Calculated properties

crystal & symmetry & case & theory & remark & result \\
\hline
Sc$_{2}$Fe$_{3}$Si$_{3}$ (scandium iron silicide) & Cmmm, #65 & - & r²SCAN & - & volume 15 Å³/atom \\
C3 N1 & C2/m, #12 & - & HSE & - & computed least direct gap 2.15 eV \\
tetragonal Mn2B & I4/mcm & (111) surface & r²SCAN & - & surface energy 2.8 J/m2 \\
Suzuki phase Li$_{6}$MgF$_{8}$ & - & (210) facet & r²SCAN & - & surface energy 0.7 J/m2 \\
AlZrMoS$_{5}$ (aluminum zirconium molybdenum sulfide) & R3m, #160 & - & r2SCAN+rVV10 & the magnetic order is undecided & size of the spin polarisation at Fermi level 43 % \\
intermetallic MgFeAg$_{2}$ & Pmma, #51 & - & r²SCAN & the magnetic order is undecided & largest atomic moment 3.04 μB; magnetisation 0.00 T; size of the spin polarisation at Fermi level 0.00 %; lead of parallel spins over the best other order -1 meV per magnetic atom \\
TlAgSe (thallium silver selenide) & P2$_{1}$/m, #11 & - & r²SCAN & - & magnetic moment 0.0 μB/atom \\
C1 N1 Re2 W1 & R3m, #160 & - & r²SCAN & - & bulk modulus 413 GPa \\
La2ZnO2 & I4/mmm & (102) surface & r²SCAN & - & work function 2.3 eV \\
Fe24AsS23 & P4mm & - & a Pourbaix diagram (r2SCAN, with tabulated energies of ions and oxides) & - & largest share of its atoms other than O and H that dissolve or leave as gas at pH 0 from −0.2 to 0.2 V 100 %; volume of the solids with oxygen that it turns into where it is least stable at pH 0 from −0.2 to 0.2 V, over its own 0.00; largest driving force to decompose in water at pH 0 from −0.2 to 0.2 V 0.44 eV per atom \\
YCuNiS$_{4}$ (yttrium copper nickel sulfide) & P2$_{1}$/m, #11 & - & r2SCAN+rVV10 & - & volume 17 Å³/atom \\
CrHfO$_{5}$ (chromium hafnium oxide) & P2$_{1}$2$_{1}$2, #18 & - & r2SCAN+rVV10 & - & density 5.96 g/cm³; energy above competing phases 17 meV/atom; cohesive energy 6.14 eV/atom \\